Computed values

Crystal  Space group  Case  measured  Functional  Remark  Result
W4VN5  I4/m, no. 87  at 4.5 GPa  -  DFT-PBEsol  -  spin polarization ratio near the Fermi energy 54.23 %
Li5AgCl6  P-3m1, no. 164  -  -  DFT-PBEsol  -  length of lattice vector a 3.615 Å; unit-cell parameter c 17.99 Å; density ρ 2.898 g/cm^3; mean nearest-neighbor separation 2.555 Å; smallest first-neighbour distance of chlorine 2.535 Å; d_max from Cl to its first coordination shell 2.718 Å
CoAlO3  R-3, no. 148  -  -  DFT-PBE  doubtful  calculated bandgap energy 1.30 eV
PbSiGe2  P3m1, no. 156  at 1.5 GPa  -  PW91  -  calculated bandgap energy 0.00 eV
Fe2P-type dipalladium silicide  -  -1% biaxial strain in the (0001) plane  -  DFT (LDA)  -  out-of-plane strain normal to (0001) 1.703 %
WMoS2Se2  Pm, no. 6  -  WMoS2Se2 (alloy, P63/mmc): optical gap 1.74 eV (nanostructure, UV-Vis absorbance)  HSEsol  -  calculated bandgap energy 1.27 eV
ordered Mg0.375Zn0.625O  Pm, no. 6  +1.5% shear strain between [001] and [010]  -  DFT-PBE  doubtful: the differences between the cells may be largely numerical noise or rounding  electron effective mass m* 0.24 m_e
dilanthanum tricarbide  I-43d, no. 220  +0.8% biaxial strain in the (001) plane  unstrained La2C3 (I-43d): volume 17.14 Å³/atom (diffraction)  DFT-PBE  -  mean atomic volume 17.4 Å³ per atom
MgHgZn2O4  P3m1, no. 156  +4.5% shear strain between [0001] and [1-100]  -  PET-OMAD-S (machine-learned potential)  -  elastic strain energy 1.629 meV per atom; shear stress 0.850 GPa
Th2PO2I  P4mm, no. 99  -  -  DFT-PBEsol  -  bulk modulus B 49 GPa
trimagnesium diantimonide  P-3m1, no. 164  +1% biaxial strain in the (11-20) plane  unstrained Mg3Sb2 (P-3m1): volume 26.18 Å³/atom (diffraction)  MS2  -  mean atomic volume 26.2 Å³ per atom
HgPNI2  Amm2  at 2 GPa  -  rev-vdW-DF2  doubtful: the k-points may have missed a band edge, or a crossing of bands  electron effective mass m* 0.67 m_e